First-principles data

crystal & symmetry & system & experimental value & functional & remark & calculated E$_g$ (direct) [eV] \\
\hline
(1 1 0)-oriented LiCuH$_2$ surface & I$\bar{4}$2d, tetragonal & 4.5 Å film & - & GLLB-SC & - & 4.126 \\
cadmium tin phosphide chalcopyrite & - & - & band gap = 1.17 eV (chalcopyrite, 298 K, direct) & optB88-vdW & doubtful: the gap is so narrow that the bands may be crossed or inverted & 0.124 \\
(1 1 0)-oriented zinc blende ZnS surface & F$\bar{4}$3m, cubic & 11.4 Å film & bulk ZnS (zinc blende, F-43m): band gap = 3.7 eV & r2SCAN+D4 & - & 2.932 \\
(0 1 0)-oriented ordered In$_{0.25}$Ga$_{0.75}$N surface & Cm, monoclinic & 4.9 Å film & In0.25Ga0.75N (alloy, wurtzite, P63mc): band gap = 2.71 eV (film, spectroscopic ellipsometry) & DFT (PBEsol) & - & 0.882 \\
BaCd2Sb2 & - & (10-11) film, about 7 Å thick (on the ordered crystal's own axes), with Sr for the outermost Ba & - & DFT (PBEsol) & - & 0.797 \\
Sc$_2$AlN$_3$ & Immm, orthorhombic & - & - & vdW-DF2 & - & 1.791 \\
4H-silicon carbide & - & - & SiC (3C, F-43m): smallest direct gap = 6.0 eV (298 K) & HSE06@PBE & - & 4.422 \\
InGaAsP & P3m1, trigonal & - & - & r2SCAN+D4 & - & 0.497 \\
Si (silicon) & C2/m, monoclinic & (1 1 0) face, 6.5 Å film, hydrogen-capped & bulk Si (diamond, Fd-3m): smallest direct gap = 3.4 eV (approximate) & HSE06@PBE & - & 3.070 \\
α-cristobalite GeO2 & P41212 & - & GeO2 (rutile, P42/mnm): band gap = 4.6 eV (single crystal, spectroscopic ellipsometry) & DFT (PBEsol) & - & 3.379 \\
wurtzite ZnO & P63mc & - & band gap = 3.4 eV & GLLB-SC & - & 2.242 \\
ordered Mg0.5Cd0.5ClBr & Cm & - & - & r2SCAN+rVV10 & - & 4.146 \\